First-principles data

| Compound | Space group | Case | Method | Remark | Result | lab value |
|---|---|---|---|---|---|---|
| Zn2MgTe3 | #4 | - | HSE06 | - | calculated widest DOS gap near the Fermi level EF 2.467 eV; calculated HOMO-LUMO gap 2.467 eV | - |
| Hg3Zn5S8 | Pm | neutral Hg-on-Zn antisite (site 2 of 5), 32-atom cell | HSE06 | - | calculated widest DOS gap near the Fermi level EF 1.753 eV; calculated HOMO-LUMO gap 1.753 eV | - |
| GaCr3Zn2Se8 | #166 | - | HSE06 | not the ground state | calculated widest DOS gap near the Fermi level EF 0.969 eV; calculated HOMO-LUMO gap 0.969 eV; maximum local spin moment 3.118 Bohr magnetons | - |
| α-MoO3 | - | As-for-Mo substitution, x_As = 25% | r2SCAN+rVV10 | - | calculated widest DOS gap near the Fermi level EF 0.560 eV; calculated HOMO-LUMO gap 0.560 eV | undoped MoO3 (orthorhombic layered, Pnma): band gap 3.0 eV |
| hexagonal Ga2S3 | - | Ge-for-S substitution (site 3 of 3), 1 out of 18 | PBEsol | - | calculated widest DOS gap near the Fermi level EF 0.955 eV; calculated HOMO-LUMO gap 0.955 eV | undoped Ga2S3 (α): optical gap 3.42 eV (77 K) |
| BaInCrF6 | P3m1 | Hg substituting for In, 1 in 6 | B3PW91 | - | calculated widest DOS gap near the Fermi level EF 2.504 eV; calculated HOMO-LUMO gap 1.614 eV; maximum local spin moment 2.848 Bohr magnetons | - |
| Ca4O3F2 | #12 | Cl-for-O substitution (6-fold site), 1 out of 9 | DD-r2SCANH | - | calculated widest DOS gap near the Fermi level EF 4.538 eV; calculated HOMO-LUMO gap 2.012 eV; net μ_spin per cell 1 Bohr magnetons; maximum local spin moment 0.039 Bohr magnetons | - |
| MnCs2Cl4 | #12 | - | HSE06 | - | calculated widest DOS gap near the Fermi level EF 5.360 eV; calculated HOMO-LUMO gap 5.360 eV; maximum local spin moment 4.542 Bohr magnetons | MnCs2Cl4 (α (low-temperature, K2NiF4 type), I4/mmm): ordered moment 4.9 μB (for Mn, 4.2 K, neutron diffraction) |